{"compound": "Ti4Zr4Bi3Sb", "space_group": "Amm2", "method": "PET-OMat-S (machine-learned potential)", "volume [Å³ per atom]": 22.4}
{"compound": "ScGaLi2O4", "space_group": "I-4", "method": "LDA+U", "volume [Å³ per atom]": 11.1}
{"compound": "GaTi2O", "space_group": "R3m", "method": "r2SCAN meta-GGA", "volume [Å³ per atom]": 12.7}
{"compound": "Pd4RuCo3Si4", "space_group": "I-42m", "method": "PET-OMat-S (machine-learned potential)", "volume [Å³ per atom]": 13.4}
{"compound": "Ag3AlTi4", "space_group": "I4/mmm", "method": "HSE06 hybrid DFT", "volume [Å³ per atom]": 16.7}
{"compound": "In3AlAs4", "space_group": "Pmm2", "method": "DFT-LDA", "volume [Å³ per atom]": 26.1}
{"compound": "Sr2SiS4", "space_group": "Ama2", "method": "PET-OMAD-S (machine-learned potential)", "volume [Å³ per atom]": 24.4}
{"compound": "half-Heusler PdScSb", "method": "WC", "volume [Å³ per atom]": 20.8}
{"compound": "Ge3Sn2C3", "space_group": "Fmm2", "method": "MACE-MPA-0 (machine-learned potential)", "volume [Å³ per atom]": 16.3}
{"compound": "InCo2Zn", "space_group": "P4/mmm", "method": "HSEsol", "volume [Å³ per atom]": 12.7}
{"compound": "Al3Fe4Ge", "space_group": "Im-3m", "method": "r2SCAN meta-GGA", "volume [Å³ per atom]": 11.5}
{"compound": "Be4SO3", "space_group": "P-43m", "method": "AM05", "volume [Å³ per atom]": 8.6}
{"compound": "SrRh2B2N", "space_group": "I4/mmm", "method": "AM05", "volume [Å³ per atom]": 12.3}
{"compound": "AgCuCa10", "space_group": "I4/mmm", "method": "DFT-LDA", "volume [Å³ per atom]": 33.3}
{"compound": "C", "space_group": "Fd-3m", "system": "uniaxial strain ε = +2.4% along [111]", "method": "DFT (PBEsol)", "volume [Å³ per atom]": 5.8, "measured": "unstrained C (Fd-3m): volume = 5.67 Å³/atom (diffraction)"}
{"compound": "Zn2Pd2MgBa", "space_group": "P-3m1", "method": "r2SCAN-L", "volume [Å³ per atom]": 21.6}
{"compound": "GaFeMg", "space_group": "I4mm", "method": "HISS", "remark": "not the ground state; doubtful: it relaxed to a cell whose proportions differ from the given one's by over 8%", "volume [Å³ per atom]": 16.9}
{"compound": "InCu5", "space_group": "P-62m", "method": "vdW-DF3-opt1", "volume [Å³ per atom]": 12.8}
{"compound": "Ga7As6P", "space_group": "I-4m2", "method": "GFN1-xTB (tight binding)", "volume [Å³ per atom]": 23.8}
{"compound": "Pt2WV", "space_group": "Cmmm", "method": "TPSS", "volume [Å³ per atom]": 14.7}
{"compound": "BAl3Sb4", "space_group": "P-4m2", "method": "SCAN", "volume [Å³ per atom]": 26.4}
{"compound": "Cu2AgFrSe2", "space_group": "C2/m", "system": "+2% (010) biaxial strain", "method": "TM", "volume [Å³ per atom]": 31.0}
{"compound": "ordered K0.5Na0.5RbSe", "space_group": "P4mm", "method": "SevenNet-l3i5 (machine-learned potential)", "volume [Å³ per atom]": 37.0}
{"compound": "GeMoTe3", "space_group": "R-3", "method": "r2SCAN+rVV10", "volume [Å³ per atom]": 29.2}